MnPb$_{2}$ (#140), same cell size and shape as MnSn$_{2}$
functional: DFT-LDA
magnetic moment: 0.65 Bohr magnetons per atom

BaSr$_{3}$O$_{8}$ (#25), under +1.12% shear between [001] and [100]
functional: evGW0@r²SCAN
lowest photon energy hν with α ≥ 10 μm⁻¹: 7.218 eV
reflectivity R(λ = 589 nm): 5.258 %
589 nm refractive index: 1.595
k at 589 nm: 0.000
193 nm refractive index: 1.793
k at 193 nm: 0.124

Mg2V2O7 (C2/m)
functional: r²SCAN
atomic volume: 12.0 Å³/atom
measured: Mg2V2O7 (P-1): volume 12.13 Å³/atom (diffraction)

ZrC$_{12}$ (#225), same cell size and shape as ZrB$_{12}$
functional: TM
average DOS within approximately ±0.4 eV of the Fermi level: 0.489 states/eV per atom